wurtzite MgTe, (112̄0) surface, 20.5 Å film | DFT (r2SCAN) | ionization potential (IP) 6.20 eV
MoW₃S₆Te₂ in Pm | HSE06@PBE | computed band-gap energy 1.11 eV
cristobalite-like GeSe₂ in I4̄2d, (110) surface, 12.2 Å film | HSE06@PBE | computed band-gap energy 2.35 eV [measured: bulk GeSe2 (amorphous): optical gap 2.25 eV]
Sn₂S₃Se in Imm2, substitutional As impurity at the Se site, 1 in 4 | DFT (r2SCAN) | cell parameter a 7.309 Å | unit cell dimension b 7.589 Å | c-axis lattice parameter 10.64 Å | average distance from the dopant site to its 3 nearest neighbors 2.700 Å | change in average atomic volume 0.112 %
Na3ClI2 in P-3m1, (11-20) surface, 6.6 Å film | hybrid DFT (HSE06) | computed band-gap energy 4.08 eV
HfWC in P3m1, (11-20) surface, 6.2 Å film | DFT (r2SCAN) | mean nearest-neighbor separation 2.098 Å | height difference between the highest and lowest nuclei in the film 4.748 Å | smallest interatomic separation 1.999 Å
Ga4Se3S in R3m, neutral Ga vacancy (site 3 of 4), 32-atom cell | PBE+D3(BJ) (remark: doubtful: the moment doesn't fit the electron count, so bands are partly filled on this k-mesh) | M_tot per cell 0.555 Bohr magnetons | maximum spin magnetic moment on a single atom 0.032 Bohr magnetons
AlIn3P4 in P-43m, neutral Al-on-P antisite, 32-atom cell, from the pure elements | DFT (PBE) | E_f 3.13 eV
Zr2Br3Cl5 in P1 | rVV10 (remark: doubtful: it includes the strain energy of another functional's geometry) | ΔH_mix relative to ZrCl₄ (P2/c) and ZrBr₄ (P2/c) 2.566 meV per atom
Zr₂Si in I4/mcm | DFT (PBEsol) | cell parameter a 6.559 Å | c-axis lattice parameter 5.266 Å [measured: a = 6.612, c = 5.294 Å (CuAl2 type (C16), X-ray diffraction)]
WMo3S8 in Pmm2, Br substituting for S (site 4 of 4), 1 in 16 | r2SCAN+D3(BJ) | substitution energy 1.58 eV
CaKCO₃F in P6̄m2, (112̄0) surface, 5.2 Å film | MACE-MPA-0 (machine-learned potential) | surface energy per unit area 0.45 J m⁻²
Ba₃N in P6₃/mcm, substitutional Hf impurity at the Ba site, 1 in 18 | DFT (PBE) | substitution energy 0.01 eV
SnSSe in P3m1 | DFT-LDA | atomic volume 23.1 Å3/atom
Hf2S3Se in P3m1, P substituting for S (site 1 of 3), 1 in 12 | PBE+D3(BJ) (remark: doubtful) | M_tot per cell 0.212 Bohr magnetons | maximum spin magnetic moment on a single atom 0.025 Bohr magnetons
CdZn₃Te₂Se₂ in Fmm2 | DFT (PBE) (remark: doubtful) | ε(0) 12.7
BiLiMg in F4̄3m, (110) surface, 11.4 Å film | BLYP (remark: doubtful) | D(E) averaged from about 0.2 eV below to about 0.2 eV above EF 0.116 states/eV per atom
BAlAsSb in P3m1, (112̄0) surface, 5.6 Å film | DFT (PBEsol) | E_vac − E_CBM 4.06 eV
Ga₂RbCsS₄ in C2 | SevenNet-0+D3(BJ) (machine-learned potential) (remark: without LO-TO splitting) | ω_max(Γ) 355 cm^-1
Hf3TiC4 in Pmmm, W substituting for Ti, 1 in 4 | SCAN | D(E) averaged from about 0.4 eV below to about 0.4 eV above EF 0.176 states/eV per atom
CuLi₂Sb in F4̄3m, neutral H interstitial defect, 32-atom cell | DFT (PBEsol) | displacement d_max of the most displaced host atom 0.434 Å
Si₃GeC₂ in Cc, (010) surface, 15.2 Å film | DFT (PBEsol) | mean nearest-neighbor separation 1.958 Å | height difference between the highest and lowest nuclei in the film 14.59 Å | smallest interatomic separation 1.783 Å
Zn₂MgO₃ in Imm2, (010) surface, 14.7 Å film | hybrid DFT (HSE06) | computed minimum direct band gap 3.218 eV [measured: Zn2MgO3 (alloy, P63mc): band gap 3.99 eV (film, optical transmission)]
InGaO₃ in R3c | HSE06@PBE | computed minimum direct band gap 3.355 eV [measured: InGaO3 (β-Ga2O3 type, C2/m): band gap 3.3 eV (approximate)]